Simulation summary

With PBEsol, we obtain for the (001) surface of MgO (thickness t = 4.2 Å) a theoretical band gap of 3.42 eV. As measured, bulk MgO (magnesia, Fm-3m) has a band gap of 7.8 eV. Calculations on the (11-20) surface of In3PAs2 (space group P3m1) (thickness t = 8.6 Å) with LDA yield a theoretical band gap of 0.92 eV. Experiment gives bulk In3PAs2 (alloy, F-43m) a band gap of 0.7 eV (0 K, transmission edge and photoluminescence).